tetragonal lithium cobalt phosphate (LiCoPO4) (I-4)
functional: r²SCAN
calculated band gap: 2.2 eV
experiment: LiCoPO4 (Pnma): optical gap 4.6 eV (powder, main absorption edge in diffuse reflectance)

monoclinic In3AlN4 (Pm), +0.75% biaxial strain in the (100) plane
functional: PBE0@PBE
calculated band gap: 2.0 eV

SnGeS2 (Pmn21), +1.5% shear strain between [001] and [010]
functional: HSE06@PBE
calculated band gap: 1.2 eV

rhombohedral Cr2CN (R-3m), spins alternating (11-20) planes
functional: GGA-PBEsol
calculated band gap: 0.0 eV

tetragonal Au2Cu2InSb (I4mm)
functional: GGA-PBEsol
calculated band gap: 0.0 eV

orthorhombic BaSrZr2O6 (Imm2), at 8 GPa
functional: r²SCAN
calculated band gap: 4.2 eV

3R-MoSSe (R3m)
functional: HSE06@PBE
calculated band gap: 1.1 eV
experiment: MoSSe (P3m1): optical gap 1.68 eV (film, 1 layer, photoluminescence)

trigonal TiMoSSe3 (P3m1), on the lattice of WMoSSe3
functional: r²SCAN
remark: doubtful: so small a gap may close between the k-points
calculated band gap: 0.0 eV

orthorhombic HfNb3O8 (Immm), at 12 GPa
functional: r²SCAN
calculated band gap: 0.0 eV

tetragonal MgGeO2 (P4/nmm)
functional: rev-vdW-DF2
calculated band gap: 0.9 eV

SrSnTi2O6 (P4/mmm)
functional: r²SCAN
calculated band gap: 1.8 eV

NaBiCl4, sheet, +1% biaxial strain in its plane
functional: HSE06@PBE
calculated band gap: 3.7 eV